| crystal | symmetry | case | experimental value | method | remark | result |
|---|---|---|---|---|---|---|
| B2AsSb | R3m, no. 160 | lattice parameters set to B2PSb values | - | rev-vdW-DF2 | - | calculated band gap 0.6 eV |
| Fe3CoSi4 | R3 | +3.6% biaxial strain in the (0001) plane | - | HSE06 | - | calculated band gap 0.0 eV |
| Cs4Mg2Cd2Sb3As | Fmm2, no. 42 | at 1.5 GPa | - | r2SCAN | - | mean electron effective mass 0.23 electron masses |
| Mn2FeCoC4 | I-4, no. 82 | uniaxial strain ε = -2.4% along [001] | - | PBEsol | - | lattice constant a 4.273 Å; lattice constant c 8.258 Å; density 6.006 g/cm³; mean distance to the nearest neighbour 1.822 Å; shortest distance from Fe to its first shell of neighbours 1.815 Å; longest distance from Fe to its first shell of neighbours 1.815 Å |
| Ag6Ge2O7 | P21 | -1% uniaxial strain along [001] | - | TM | doubtful: the gap is so narrow that the bands may be crossed or inverted | calculated smallest direct gap 0.201 eV |
| Cd3Be5Se4Te4 | R3m, no. 160 | - | - | PBEsol | - | calculated band gap 0.3 eV |
| V2Os | P-3m1 | - | - | r2SCAN | - | lattice constant a 4.160 Å; lattice constant c 2.684 Å; density 12.06 g/cm³; mean distance to the nearest neighbour 2.558 Å |
| Rb2PdH6 | Fm-3m | +0.5% biaxial strain in the (001) plane | - | r2SCAN | - | volume 17 Å³ per atom |
| ZrTi5AlP2 | Amm2, no. 38 | - | - | PBEsol | - | formation energy -0.7 eV per atom |
| K3Ba6Bi2SbO3 | C2/m | - | - | r2SCAN | - | mean electron effective mass 0.16 electron masses |
| LaSn2BiO6 | R-3 | - | - | LDA | doubtful: it includes the strain energy of another functional's geometry | formation energy -1.7 eV per atom |
| Cs2SeCl2Br4 | I4/mmm, no. 139 | - | - | WC | - | mean electron effective mass 0.57 electron masses |
| BeCd5Te6 | P3m1, no. 156 | lattice parameters set to BeZn5Te6 values | - | HSE06 | - | calculated band gap 2.2 eV |
| Cd5HgO6 | C2/m, no. 12 | +1.6% biaxial strain parallel to (001) | - | PBEsol | - | reflectance at 589 nm 24.22 %; refractive index at 589 nm 2.763; extinction coefficient at 589 nm 0.650; refractive index at 193 nm 1.765; extinction coefficient at 193 nm 1.277 |
| SmIn2O4Cl | P4/mmm, no. 123 | - | - | PBEsol | - | net magnetic moment 0.6 μB per atom |
| Sc3Zn4Si2 | P-62m, no. 189 | - | - | OFR2 | - | formation energy -0.6 eV per atom |
| B4P3As | R3m | - | - | LDA | - | volume 12 Å³ per atom |
| TeS | P63/mmc, no. 194 | - | - | WC | - | calculated band gap 0.0 eV |
| Ag2CdSiS2Se2 | C2, no. 5 | - | - | HSE06 | - | formation energy -0.5 eV per atom |
| NbReSTe3 | P3m1, no. 156 | - | - | rVV10 | - | volume 25 Å³ per atom |
| CrN | I4/mmm, no. 139 | - | CrN (Fm-3m): volume 8.92 Å³/atom (diffraction) | PBEsol | - | volume 8 Å³ per atom |
| Bi3SbTe3 | P21/m | - | - | PBEsol | doubtful: the gap is so narrow that the bands may be inverted | hole mass (harmonic mean over directions) 0.206 m_e |
| Fe2NiSn3 | Cmmm, no. 65 | - | - | r2SCAN | - | density of states within about 0.2 eV of the Fermi level 0.666 states/eV per atom; spin polarisation near the Fermi level -16.09 %; shear modulus (Hill average) 32.01 GPa; Young's modulus (Hill average) 85.15 GPa; largest spin moment on one atom 2.612 μB; Poisson's ratio (Hill average) 0.330 |
| Ag6SeO6 | R-3, no. 148 | - | - | SevenNet-0 (machine-learned potential) | doubtful: it relaxed to a cell whose proportions differ from the given one's by over 8% | lowest optical phonon at the zone centre (negative if imaginary) 33.72 cm⁻¹ |
| W4Ir2PtAg | Pmm2, no. 25 | -1% biaxial strain parallel to (001) | - | vdW-DF-cx | - | density of states within about 0.2 eV of the Fermi level 0.531 states/eV per atom |
| V3FeN | Cmcm | - | - | r2SCAN | - | volume 11 Å³ per atom |
| MgY2Ag | P4/mmm, no. 123 | - | - | PET-OMat-S (machine-learned potential) | without LO-TO splitting | highest zone-center phonon frequency 220 cm⁻¹ |
| CBrN | R3m, no. 160 | - | - | MVS | doubtful | mean electron effective mass 1.03 electron masses |
| AgZnGaS3 | Cm, no. 8 | +2% biaxial strain parallel to (001) | - | HLE17 | doubtful | hole mass (harmonic mean over directions) 1.468 m_e |
| Zr2TiPt4Si4 | Immm, no. 71 | uniaxial strain ε = +1.2% along [010] | - | HSE06 | - | density of states within about 0.4 eV of the Fermi level 0.194 states/eV per atom |
| YNi7Al4 | Pm, no. 6 | - | - | HSE06 | - | volume 13 Å³ per atom |
| Cu2NiAl3 | P4/mmm, no. 123 | - | - | PBEsol | - | lowest optical phonon at the zone centre (negative if imaginary) 127.0 cm⁻¹; reflectance at 589 nm 66.31 %; extinction coefficient at 589 nm 4.288; extinction coefficient at 193 nm 2.191 |